Calculated properties

Task: estimate the r2SCAN result for TiNbC [P3m1] (P3m1 order with 50% unlike pairs).
Answer: mass per unit volume 6.248 g/cm3 and mean nearest-neighbor separation 2.152 angstrom

Task: estimate the r2SCAN result for AsGa5P4 [R-3m, rhombohedral].
Answer: mass per unit volume 5.277 g/cm3, mean nearest-neighbor separation 2.539 angstrom, lattice parameter a 3.641 angstrom, c 45.02 angstrom and ⟨dNN⟩ (Ga site, 6-fold coordination) 2.585 angstrom

When Co2LaSi2 (I4/mmm) is measured, a = 4.018, c = 10.08 Å (diffraction).
Task: estimate the PBEsol result for ThCr2Si2-type Co2LaSi2.
Answer: mass per unit volume 6.672 g/cm3, mean nearest-neighbor separation 2.435 angstrom, lattice parameter a 3.923 angstrom, c 10.12 angstrom and ⟨dNN⟩ (La site, 16-fold coordination) 3.153 angstrom

Task: estimate the r2SCAN result for IrTi2 [I4/mcm, tetragonal].
Answer: mass per unit volume 9.387 g/cm3, mean nearest-neighbor separation 2.632 angstrom, lattice parameter a 6.068 angstrom, c 5.534 angstrom and ⟨dNN⟩ (Ti site, 15-fold coordination) 3.084 angstrom